Computed values

Crystal, Symmetry, lab value, Method, Result
Cs₂Cd₂SnTe₄, "C2/m, no. 12", -, PBE0, calculated smallest valence-to-conduction band gap at the same k-point 2.496 eV
LaHfSbO6, P312, -, PET-MAD-S 1.6 (machine-learned potential), bulk elastic modulus 134 GPa
TaIr, "Cmmm, no. 65", TaIr (Pmma): volume 15.47 Å³/atom (diffraction), DFT-HSE06, V/N 15.9 Å³/atom
Cs2MgPbS4, I-42m, -, SevenNet-l3i5 (machine-learned potential), largest normal-mode wavenumber at the simulation cell's Brillouin-zone center 312.8 cm-1
ZrAuCd₂, "P4/mmm, no. 123", -, DFT-PBEsol, mean density of states in a window of roughly ±0.2 eV centred on EF 0.815 states/eV per atom; avg. Fermi velocity vF 4.370 10⁵ m/s
LaYPt₂, "Amm2, no. 38", -, WC, calculated band gap 0.00 eV
MoIrGe, "Imma, no. 74", -, DFT-PBEsol, calculated band gap 0.00 eV
LaZn₃In, "I4mm, no. 107", -, DFT-r2SCAN, lowest optical phonon frequency at Γ (imaginary shown as negative) 35.68 cm-1